Calculated properties

Formula	Symmetry	System	Method	Result	measured
trigonal Bi2 C1 N2 O2	P-3m1, trigonal	(10-10) biaxial strain, ε∥ = +2.4%, ε⊥ = 0	DFT-HSE06	calculated minimum vertical band gap 3.119 eV; strain energy per atom 12.33 meV/atom; direction-averaged in-plane stress σip (positive for tension) 5.396 GPa	-
rhombohedral In	R-3m, rhombohedral	-	PET-OMAD-S (machine-learned potential)	mean atomic volume 25.7 Å3/atom	In (I4/mmm): volume 26.02 Å³/atom (diffraction)
hexagonal Pb1 Pd2	P6_3/mmc, hexagonal	(0001)-plane biaxial strain: +1%	DFT-r2SCAN	strain energy per atom 2.835 meV/atom; direction-averaged in-plane stress σip (positive for tension) 2.406 GPa	-
tetragonal In3 Mn4 W1	P4/mmm, tetragonal	-	MACE-MPA-0 (machine-learned potential)	bulk elastic modulus 88 GPa	-